Calculated properties

Compound & Space group & System & Method & Remark & Result & measured \\
\hline
MoWTaS$_6$ & - & two-dimensional (2D) nanosheet, +2.4% biaxial strain in its plane & rev-vdW-DF2 & - & vacuum work function 6.02 eV & - \\
ScYO$_3$ & P6$_3$/mmc & - & MACE-MPA-0 (machine-learned potential) & - & V/N 13.9 Å^3/atom & - \\
Hf$_2$WSiO$_8$ & Pm & - & PET-OMAD-S (machine-learned potential) & - & V/N 10.9 Å^3/atom & - \\
InGaPAs & P-4m2 & -2.4% biaxial strain in the (110) plane & GFN1-xTB (tight binding) & - & V/N 24.0 Å^3/atom & - \\
Al$_2$CoFe & Fm-3m & - & EAM (force field) & - & G$_{VRH}$ 39.43 GPa; Young's modulus E in the Hill approximation 106.8 GPa; elastic modulus C$_{11}$ 144.0 GPa; elastic modulus C$_{12}$ 111.4 GPa; elastic modulus C$_{44}$ 70.17 GPa; Poisson's ratio (Voigt–Reuss–Hill average) 0.354 & - \\
ZnBe$_3$O$_4$ & Pm & - & DFT (PBE) & - & calculated direct band gap 3.735 eV & - \\
ZrSi$_3$C$_4$ & P3m1 & - & SevenNet-0 (machine-learned potential) & without LO-TO splitting & highest phonon wavenumber at q = 0 (without LO–TO splitting) 857 cm-1 & - \\
CrHfCSi & R3m & at 6 GPa & DFT (PBE) & doubtful & length of lattice vector c 18.63 Å & - \\
TiAlO3 & R3c & - & MACE-MPA-0 (machine-learned potential) & - & E$_{form}$ -2.98 eV/atom & - \\
NiFe & Pm-3m & - & DFT (PBEsol) & - & DOS near E$_F$ (about ±0.2 eV) 1.565 states/eV per atom; DOS spin polarization near E$_F$ -82.53 %; largest local spin magnetic moment μ$_{spin}$ 2.683 μB & NiFe (alloy, Fm-3m): ordered moment 2.6 μB (for Fe, neutron diffuse scattering) \\
TiVSiGe & Pm & -1.6% biaxial strain in the (010) plane & DFT (PBEsol) & - & longest center-to-vertex distance in the Ge coordination polyhedron 2.881 Å; out-of-plane strain normal to (010) 1.968 % & - \\
ScBAs$_2$ & Amm2 & - & DFT (PBEsol) & - & calculated band-gap energy 0.00 eV & - \\
NiCo$_2$Si$_6$ & Immm & - & DFT (r2SCAN) & - & DOS near E$_F$ (about ±0.2 eV) 0.222 states/eV per atom & - \\
Li2BiNbO6 & R-3 & -0.5% biaxial strain in the (0001) plane & DFT (PBE) & - & cell parameter a 5.240 Å; length of lattice vector c 14.53 Å; mass per unit volume 5.939 g/cc; average nearest-neighbor distance ⟨d$_{NN}$⟩ 1.981 Å; shortest bond length from Bi to its first coordination sphere 2.134 Å; longest center-to-vertex distance in the Bi coordination polyhedron 2.134 Å & - \\
TlCr$_2$ & I4/mmm & -1.5% biaxial strain in the (001) plane & DFT (PBEsol) & - & V/N 14.6 Å^3/atom & - \\
AuPr2O4 & No. 139 & - & SevenNet-l3i5 (machine-learned potential) & - & bulk modulus K 129 GPa & - \\